Calculated properties

Within PBE+D3(BJ), hexagonal WSnS₄ (P-6m2, No. 187) (remark: doubtful: the cell is unstable against strain in DFT) is found to have an elastic tensor component C11 of 193.2 GPa, an elastic tensor component C12 of 57.77 GPa, an elastic tensor component C13 of 8.51 GPa, an elastic tensor component C33 of 50.88 GPa and an elastic tensor component C44 of -11.47 GPa.
Within PET-OMAD-S (machine-learned potential), ilmenite silver antimonate (remark: doubtful: the cell is unstable against strain in DFT) is found to have an elastic tensor component C11 of 190.7 GPa, an elastic tensor component C12 of 113.7 GPa, an elastic tensor component C13 of 67.51 GPa, an elastic tensor component C33 of 107.9 GPa and an elastic tensor component C44 of -7.84 GPa.
Within PET-OMat-S (machine-learned potential), hexagonal Al₆PtCo (P-6m2, No. 187) is found to have an elastic tensor component C11 of 166.6 GPa, an elastic tensor component C12 of 174.0 GPa, an elastic tensor component C13 of 55.06 GPa, an elastic tensor component C33 of 236.4 GPa and an elastic tensor component C44 of 29.73 GPa.
Within MACE-MPA-0 (machine-learned potential), Co2Cu (P4/mmm) is found to have an elastic tensor component C11 of 220.2 GPa, an elastic tensor component C12 of -6.17 GPa, an elastic tensor component C13 of 110.7 GPa, an elastic tensor component C33 of 175.4 GPa and an elastic tensor component C44 of 87.71 GPa.
tetragonal PdWSi (I4mm, No. 107) was studied in PET-OMat-S (machine-learned potential), where its elastic tensor component C11 equals 175.9 GPa, its elastic tensor component C12 equals 266.4 GPa, its elastic tensor component C13 equals 186.0 GPa, its elastic tensor component C33 equals 265.8 GPa and its elastic tensor component C44 equals 90.52 GPa.
Within MACE-MPA-0 (machine-learned potential), rhombohedral ScGaO₃ (R3m, No. 160) (remark: doubtful: the cell is unstable against strain in DFT) is found to have an elastic tensor component C11 of 221.7 GPa, an elastic tensor component C12 of 218.9 GPa, an elastic tensor component C13 of 64.18 GPa, an elastic tensor component C33 of 238.9 GPa and an elastic tensor component C44 of 45.62 GPa.
rhombohedral SnCaS₃ (R3m, No. 160) was studied in PET-OMat-S (machine-learned potential), where its elastic tensor component C11 equals 60.29 GPa, its elastic tensor component C12 equals 54.09 GPa, its elastic tensor component C13 equals 26.85 GPa, its elastic tensor component C33 equals 51.25 GPa and its elastic tensor component C44 equals -9.28 GPa.
Within GGA-PBE, Ba2ZnSO6 (Fm-3m) (remark: doubtful: the cell is unstable against strain in DFT) is found to have an elastic tensor component C11 of -1302 GPa, an elastic tensor component C12 of 831.5 GPa and an elastic tensor component C44 of 95.88 GPa.
Within SevenNet-0 (machine-learned potential), tetragonal Cu₂RhTa (P4/mmm, No. 123) is found to have an elastic tensor component C11 of 198.7 GPa, an elastic tensor component C12 of 154.8 GPa, an elastic tensor component C13 of 122.6 GPa, an elastic tensor component C33 of 203.1 GPa and an elastic tensor component C44 of 45.27 GPa.
hexagonal Pt₄SiGe (P-6m2, No. 187) was studied in MACE-MPA-0 (machine-learned potential), where its elastic tensor component C11 equals 189.9 GPa, its elastic tensor component C12 equals 316.6 GPa, its elastic tensor component C13 equals 169.8 GPa, its elastic tensor component C33 equals 149.0 GPa and its elastic tensor component C44 equals 29.24 GPa.
MnPtNiGe (F-43m) was studied in MACE-MPA-0 (machine-learned potential), where its elastic tensor component C11 equals 129.1 GPa, its elastic tensor component C12 equals 170.0 GPa and its elastic tensor component C44 equals 27.83 GPa.
MgZnSeTe (R3m) was studied in PET-OMAD-S (machine-learned potential), where its elastic tensor component C11 equals 65.35 GPa, its elastic tensor component C12 equals 62.10 GPa, its elastic tensor component C13 equals 40.33 GPa, its elastic tensor component C33 equals 95.03 GPa and its elastic tensor component C44 equals 18.49 GPa.
Within PET-OMat-S (machine-learned potential), tetragonal VTiO₄ (I-4m2, No. 119) is found to have an elastic tensor component C11 of 107.6 GPa, an elastic tensor component C12 of 332.2 GPa, an elastic tensor component C13 of 127.2 GPa, an elastic tensor component C33 of 188.5 GPa and an elastic tensor component C44 of 42.78 GPa.
tetragonal Cu₄LaLiGe₄ (P4mm, No. 99) was studied in MACE-MPA-0 (machine-learned potential), where its elastic tensor component C11 equals 114.7 GPa, its elastic tensor component C12 equals 40.02 GPa, its elastic tensor component C13 equals 58.24 GPa, its elastic tensor component C33 equals 104.2 GPa and its elastic tensor component C44 equals -4.79 GPa.
In experiments on VN (Fm-3m), the C44 is 133 GPa (film, line-focus acoustic microscopy). In experiments on VN (cubic, Fm-3m), the C11 is 537 GPa (epitaxial single-crystal film on MgO(001), 2.6 um thick, SAW velocity directional variation) and the C12 is 142 GPa (epitaxial single-crystal film on MgO(001), 2.6 um thick, SAW velocity directional variation). rock salt vanadium nitride (same cell size and shape as VC) was studied in SevenNet-0 (machine-learned potential), where its elastic tensor component C11 equals 384.8 GPa, its elastic tensor component C12 equals 201.5 GPa and its elastic tensor component C44 equals -39.23 GPa.
cubic Pt₂SiO₄ (Fd-3m, No. 227) was studied in PET-OMat-S (machine-learned potential), where its elastic tensor component C11 equals 102.1 GPa, its elastic tensor component C12 equals 201.4 GPa and its elastic tensor component C44 equals 2.78 GPa.
Within SevenNet-0 (machine-learned potential), fcc titanium is found to have an elastic tensor component C11 of 97.69 GPa, an elastic tensor component C12 of 99.06 GPa and an elastic tensor component C44 of 22.31 GPa.
Within GGA-PBE, cubic NiRuSi (F-43m, No. 216) is found to have an elastic tensor component C11 of 203.9 GPa, an elastic tensor component C12 of 193.8 GPa and an elastic tensor component C44 of -4.62 GPa.
V2N (P42/mnm) was studied in MACE-MPA-0 (machine-learned potential), where its elastic tensor component C11 equals 301.8 GPa, its elastic tensor component C12 equals 332.8 GPa, its elastic tensor component C13 equals 191.8 GPa, its elastic tensor component C33 equals 409.6 GPa and its elastic tensor component C44 equals 124.2 GPa.
LiCo4PBi2 (P4/mmm) was studied in PET-OMat-S (machine-learned potential), where its elastic tensor component C11 equals 101.0 GPa, its elastic tensor component C12 equals 62.88 GPa, its elastic tensor component C13 equals 25.68 GPa, its elastic tensor component C33 equals 103.5 GPa and its elastic tensor component C44 equals -4.21 GPa.
Within GGA-PBE, hexagonal Al₂MgSiO₆ (P-6m2, No. 187) (remark: doubtful: the cell is unstable against strain in DFT) is found to have an elastic tensor component C11 of 135.5 GPa, an elastic tensor component C12 of 371.0 GPa, an elastic tensor component C13 of 78.72 GPa, an elastic tensor component C33 of 120.5 GPa and an elastic tensor component C44 of 61.80 GPa.
Within SevenNet-0 (machine-learned potential), trigonal ZrSr₂GeS₆ (P-3m1, No. 164) is found to have an elastic tensor component C11 of 66.52 GPa, an elastic tensor component C12 of 33.57 GPa, an elastic tensor component C13 of 15.25 GPa, an elastic tensor component C33 of 86.59 GPa and an elastic tensor component C44 of -20.89 GPa.
Pb2Ge (Fm-3m) was studied in PET-MAD-S 1.6 (machine-learned potential), where its elastic tensor component C11 equals 50.77 GPa, its elastic tensor component C12 equals 37.23 GPa and its elastic tensor component C44 equals -4.11 GPa.
Within MACE-MPA-0 (machine-learned potential), trigonal WMoSb₂ (P-3m1, No. 164) is found to have an elastic tensor component C11 of 75.49 GPa, an elastic tensor component C12 of 86.04 GPa, an elastic tensor component C13 of 102.1 GPa, an elastic tensor component C33 of 184.0 GPa and an elastic tensor component C44 of 57.35 GPa.
TiGe (F-43m) was studied in r²SCAN (remark: doubtful: the cell is unstable against strain in DFT), where its elastic tensor component C11 equals 62.94 GPa, its elastic tensor component C12 equals 68.31 GPa and its elastic tensor component C44 equals -3.33 GPa.
cubic CuCs₂AsI₆ (Fm-3m, No. 225) was studied in SevenNet-0 (machine-learned potential), where its elastic tensor component C11 equals 11.57 GPa, its elastic tensor component C12 equals 27.16 GPa and its elastic tensor component C44 equals 8.48 GPa.
Within SevenNet-l3i5+D3(BJ) (machine-learned potential), LaScO3 (P3m1) (remark: doubtful: the cell is unstable against strain in DFT) is found to have an elastic tensor component C11 of 168.8 GPa, an elastic tensor component C12 of 148.6 GPa, an elastic tensor component C13 of 73.76 GPa, an elastic tensor component C33 of 126.4 GPa and an elastic tensor component C44 of 56.07 GPa.
AsGa2AlN4 (P-42m) was studied in SevenNet-l3i5 (machine-learned potential), where its elastic tensor component C11 equals 200.2 GPa, its elastic tensor component C12 equals 124.9 GPa, its elastic tensor component C13 equals 126.7 GPa, its elastic tensor component C33 equals 205.3 GPa and its elastic tensor component C44 equals -139.6 GPa.
Within SevenNet-l3i5 (machine-learned potential), cubic HoCs₃Br₆ (Fm-3m, No. 225) is found to have an elastic tensor component C11 of 29.63 GPa, an elastic tensor component C12 of 3.61 GPa and an elastic tensor component C44 of -0.61 GPa.
Within PET-OMat-S (machine-learned potential), W2Cu (Fm-3m) is found to have an elastic tensor component C11 of 230.5 GPa, an elastic tensor component C12 of 205.1 GPa and an elastic tensor component C44 of -69.27 GPa.
Sc2MnSiN4 (P-6m2) was studied in SevenNet-l3i5 (machine-learned potential) (remark: doubtful: it relaxed to a cell whose proportions differ from the given one's by over 8%), where its elastic tensor component C11 equals 137.1 GPa, its elastic tensor component C12 equals 142.3 GPa, its elastic tensor component C13 equals 128.8 GPa, its elastic tensor component C33 equals 184.7 GPa and its elastic tensor component C44 equals 71.80 GPa.
Within GGA-PBE, face-centered cubic tantalum (remark: doubtful: the cell is unstable against strain in DFT) is found to have an elastic tensor component C11 of 114.4 GPa, an elastic tensor component C12 of 228.9 GPa and an elastic tensor component C44 of 61.81 GPa.